Simulation summary

| compound | space group | system | functional | formation energy from the elements [eV per atom] | experiment |
|---|---|---|---|---|---|
| GdxSc1−xAlO3 (x = 0.875) | No. 62 | random mixed crystal | r2SCAN meta-GGA | -3.6 | - |
| Ba2Au3 | Cmcm | - | r2SCAN meta-GGA | -0.8 | - |
| LiNbO3-type MnO3Sn | - | - | r2SCAN+U | -2.0 | - |
| BaCa3I8 | No. 166 | - | r2SCAN+rVV10 | -1.9 | - |
| AlBa2Sn2 | No. 12 | - | r2SCAN meta-GGA | -0.6 | - |
| CdxMg1−xTe (x = 0.886) | No. 216 | random mixed crystal | r2SCAN+rVV10 | -0.6 | - |
| AgTi2 | No. 139 | - | r2SCAN meta-GGA | 0.0 | formation enthalpy -6.901 kJ/mol (powder, direct synthesis calorimetry) |
| AuBO3 | No. 14 | - | r2SCAN+rVV10 | -1.3 | - |
| Cu3Ni4Pd | No. 13 | - | r2SCAN meta-GGA | 0.0 | - |
| Ta3Te2 | No. 139 | - | r2SCAN+rVV10 | -0.3 | - |
| rutile MgF2 | P42/mnm | - | r2SCAN meta-GGA | -3.8 | formation enthalpy -1124 kJ/mol (298 K, fluorine bomb calorimetry) |
| Ni1−xCox (x = 0.254) | No. 225 | random mixed crystal | r2SCAN meta-GGA | 0.0 | - |
| ScSe4Te | No. 12 | - | r2SCAN+rVV10 | -0.7 | - |
| Zr1−xMgx (x = 0.5) | No. 194 | random mixed crystal | r2SCAN meta-GGA | 0.1 | - |
| CuPt-ordered AsGa2P | - | - | r2SCAN meta-GGA | -0.5 | - |
| InN1−xPx (x = 0.067) | No. 186 | random mixed crystal | r2SCAN meta-GGA | -0.1 | - |
| Ba2O9V3 | No. 4 | - | r2SCAN+U | -2.9 | - |
| GeS1−xSex (x = 0.25) | No. 62 | random mixed crystal | r2SCAN+rVV10 | -0.3 | - |
| B2C2Ce | No. 127 | - | r2SCAN meta-GGA | -0.5 | - |
| F6MgPd | No. 148 | - | r2SCAN meta-GGA | -2.4 | - |
| ZnxMg1−xV2O4 (x = 0.75) | No. 88 | random mixed crystal | r2SCAN+U | -2.4 | - |
| chalcopyrite CdGeP2 | I-42d | - | r2SCAN meta-GGA | -0.2 | formation enthalpy -97.2 kJ/mol |
| HS2Ta | No. 160 | - | r2SCAN+rVV10 | -1.0 | - |
| VxTi1−xTe2 (x = 0.476) | No. 164 | random mixed crystal | r2SCAN+rVV10 | -0.7 | - |
| rock-salt GaTe | No. 225 | - | r2SCAN meta-GGA | -0.2 | GaTe (C2/m): formation enthalpy -78.8 kJ/mol (298 K, calorimetry) |
| BaMo2(PO4)3 | R-3c | - | r2SCAN+U | -2.6 | - |
| Ba3O5Si | No. 140 | - | r2SCAN meta-GGA | -3.2 | - |
| BaY0.5La1.5PdO5 | P4/mbm | random alloy | r2SCAN meta-GGA | -2.9 | - |
| S12V7 | No. 12 | - | r2SCAN+rVV10 | -1.1 | - |
| Bi2FeAl3O9 | Pbam | random alloy | r2SCAN+U | -2.5 | - |
| FexCo1−xSn2 (x = 0.5) | No. 140 | random mixed crystal | r2SCAN meta-GGA | 0.1 | - |
| AsF6KPb | No. 143 | - | r2SCAN+rVV10 | -2.5 | - |